Calculated properties

Within PET-MAD-S 1.6 (machine-learned potential), Hf4N3 in R-3m is found to have a shear modulus (Hill average) of 126.8 GPa, a Young's modulus (Hill average) of 313.7 GPa, an elastic constant C11 of 359.0 GPa, an elastic constant C12 of 97.52 GPa, an elastic constant C13 of 130.3 GPa and an elastic constant C33 of 353.0 GPa. Within PBEsol, PbNiF6 in R-3 is found to have an elastic constant C44 of 42.98 GPa, a largest spin moment on one atom of 1.625 μB, a Poisson's ratio (Hill average) of 0.171, a longitudinal speed of sound in a polycrystal of 3.287 km/s, a transverse speed of sound in a polycrystal of 2.071 km/s and an elastic Debye temperature of 285.2 K. Ni3Mn in I4/mmm was studied in r²SCAN, where its formation energy equals -0.18 eV/atom. Within PBEsol, ordered Hf0.75Ti0.25Fe2 in R3m (remark: doubtful) is found to have a transverse speed of sound in a polycrystal of 2.825 km/s and an elastic Debye temperature of 396.8 K. ordered Cd0.4Zn0.6Se0.6Te0.4 in R3m was studied in evGW@r²SCAN, where its calculated smallest direct gap equals 1.171 eV. Ba2SrTe3 in P-3m1 was studied in HSE06, where its formation energy equals -2.01 eV/atom. InNi4Au in Cmmm was studied in PET-OMat-S (machine-learned potential), where its lowest optical phonon at the zone centre (negative if imaginary) equals 71.63 cm⁻¹. Within PBE0, CuBaTeF in P4/nmm (lattice fixed to that of BaCuSeF) is found to have a calculated band gap of 2.42 eV. In the lab, unstrained CuBaTeF (P4/nmm) shows a band gap of 2.3 eV. Hf3MgN4 in I4/mmm (+2.25% strain along [001], no Poisson relaxation) was studied in PET-MAD-S 1.6 (machine-learned potential), where its energy relative to the unstrained cell equals 8.229 meV/atom and its uniaxial stress, positive in tension equals 9.799 GPa. Within HSE06, Al3Ga2InP6 in R3 is found to have a calculated band gap of 2.29 eV. SnGa2MgO6 in R3 was studied in r²SCAN, where its onset of strong absorption (10 per μm) equals 4.453 eV, its reflectance at 589 nm equals 10.70 %, its refractive index at 589 nm equals 1.972, its extinction coefficient at 589 nm equals 0.000, its refractive index at 193 nm equals 2.174 and its extinction coefficient at 193 nm equals 0.427. Pb5Au2 in R-3m (at a pressure of 0.5 GPa) was studied in r²SCAN+SOC, where its density of states within about 0.2 eV of the Fermi level equals 0.485 states/eV per atom. Ge2SnSe2Te2 in C2/m was studied in rev-vdW-DF2, where its mean distance from the Sn site to its 6 nearest neighbours equals 2.964 Å. Within MACE-MPA-0 (machine-learned potential), BAl4PSb4 in R3m is found to have a bulk modulus of 63 GPa. Within SOGGA11, MoHf2SiC4 in P3m1 (P3m1 ordering, 30% unlike pairs) (remark: doubtful: it includes the strain energy of another functional's geometry) is found to have an energy relative to the P3m1 order with 40% unlike pairs of 7.160 meV/atom. parawollastonite-type cadmium metasilicate (+2% strain along [010], no Poisson relaxation) was studied in HSEsol (remark: doubtful), where its hole mass (harmonic mean over directions) equals 3.010 m_e. HMgOF in Pmn2_1 was studied in HSE06, where its formation energy equals -2.53 eV/atom. Pt2Fe5Mn in Pmmm was studied in PBEsol, where its volume equals 12.6 Å³/atom. cadmium silicon phosphide chalcopyrite (ε_biax = +1.5% in the (001) plane) was studied in OFR2, where its volume equals 21.3 Å³/atom. TiRu4Nb3 in I4/mmm (lattice fixed to that of Nb3Ru4Cu) was studied in r²SCAN, where its density of states within about 0.2 eV of the Fermi level equals 1.181 states/eV per atom. Within HSE12s, WCo5Si4 in P4/mmm is found to have a net magnetic moment of 0.65 μB/atom. Within HSE06, AgCaSe2 in P4/mmm (remark: doubtful: it includes the strain energy of another functional's geometry) is found to have a formation energy of -1.03 eV/atom. Mo2Nb2CN3 in P3m1 (-2.4% [0001] uniaxial strain) was studied in BLYP, where its calculated band gap equals 0.00 eV. Within PBEsol+D3, hexabromodisilane in R-3 (lattice fixed to that of SiI3) is found to have a calculated band gap of 3.85 eV. Ta3Ni4 in I4/mmm (-1% uniaxial strain along [100]) was studied in r²SCAN, where its lattice constant c equals 19.44 Å, its density equals 13.49 g/cm³, its mean distance to the nearest neighbour equals 2.575 Å, its shortest distance from Ta to its first shell of neighbours equals 2.575 Å, its longest distance from Ta to its first shell of neighbours equals 3.163 Å and its mean transverse strain equals 0.393 %. NbVI6 in P-31m (+0.75% uniaxial strain along [11-20]) was studied in rev-vdW-DF2, where its net magnetic moment equals 0.28 μB/atom. Within GW (G0W0@PBE), SnO2 in Fd-3m (+4.5% shear strain between [110] and [001]) is found to have a calculated band gap of 3.44 eV. In experiments on unstrained SnO2 (tetragonal, P42/mnm), the band gap is 3.6 eV. AlGaBSb3 in Cm was studied in SevenNet-0 (machine-learned potential), where its bulk modulus equals 55 GPa. NiFe7 in Pmmm was studied in r²SCAN, where its longitudinal speed of sound in a polycrystal equals 5.809 km/s, its transverse speed of sound in a polycrystal equals 2.897 km/s and its elastic Debye temperature equals 427.1 K. Within HSE06, Al3B2N3As2 in R3m (remark: doubtful: it includes the strain energy of another functional's geometry) is found to have a formation energy of -0.46 eV/atom. CuSnCl3 in Pm was studied in SOGGA, where its volume equals 26.1 Å³/atom. Within BEEF-vdW, Ti2V4MoWGe4 in Cm is found to have a calculated band gap of 0.00 eV.